Simulation summary

When CdHgTe2 (Pmc21, No. 26) is calculated with r²SCAN+rVV10, the atomic volume is 34.7 Å^3/atom.

We ran r²SCAN+D4 on BrISe8 (P1, No. 1) and found that its atomic volume is 30.0 Å^3/atom.

We ran HSEsol on AuBiSe2 (P-3m1, No. 164) and found that its atomic volume is 24.0 Å^3/atom.

We ran r²SCAN on LiO6TaW (Ima2, No. 46) and found that its atomic volume is 15.6 Å^3/atom.

When TlInO2F2 (Fdd2) is calculated with r²SCAN, the atomic volume is 13.3 Å^3/atom.

When Cu4KTe4 (P-6m2, No. 187) is calculated with r²SCAN, the atomic volume is 26.0 Å^3/atom.

When AcBMoO6 (P21, No. 4) is calculated with r²SCAN+rVV10, the atomic volume is 13.4 Å^3/atom.

When Ba3O7Th2 (I4/mmm, No. 139) is calculated with HSE06, the atomic volume is 19.6 Å^3/atom.

When AuGd2Ge (Amm2, No. 38) is calculated with r²SCAN, the atomic volume is 24.4 Å^3/atom.

When Ba2LiNa (Pm-3m, No. 221) is calculated with r²SCAN, the atomic volume is 48.3 Å^3/atom.

We ran r²SCAN on Ba2Mg17 (R-3m, No. 166) and found that its atomic volume is 26.6 Å^3/atom.

We ran r²SCAN on Al2IrO6 (P-31m, No. 162) and found that its atomic volume is 9.2 Å^3/atom.

When CuKS (Pnma, No. 62) is calculated with PBE, the atomic volume is 30.4 Å^3/atom.

When niobium(III) oxide (R-3c, No. 167) is calculated with PBEsol, the atomic volume is 11.4 Å^3/atom.

We ran PBE on MoNNb (P4/nmm, No. 129) and found that its atomic volume is 12.5 Å^3/atom.

We ran r²SCAN+rVV10 on CuPt-type AsGa2Sb and found that its atomic volume is 25.5 Å^3/atom.

We ran PBE on B2F7K (C2, No. 5) and found that its atomic volume is 19.9 Å^3/atom.

When Br5CdCs3 (I4/mcm, No. 140) is calculated with r²SCAN, the atomic volume is 41.1 Å^3/atom. Measurements on it find a volume of 40.29 Å³/atom (diffraction).

When Sr2SiS4 (P21) is calculated with r²SCAN+rVV10, the atomic volume is 24.1 Å^3/atom.

When Cd2CrO6V (P21/c, No. 14) is calculated with r²SCAN+U, the atomic volume is 10.5 Å^3/atom.

We ran r²SCAN+rVV10 on As3InTl6 (P-1, No. 2) (spin-restricted) and found that its atomic volume is 28.5 Å^3/atom.

When CrLiO8V6 (P2/m, No. 10) is calculated with r²SCAN+U, the atomic volume is 9.6 Å^3/atom.

We ran r²SCAN+rVV10 on MgSeTeZn (R3m, No. 160) and found that its atomic volume is 27.3 Å^3/atom.

We ran r²SCAN on F2FeI4Nb (C2/m, No. 12) and found that its atomic volume is 29.9 Å^3/atom.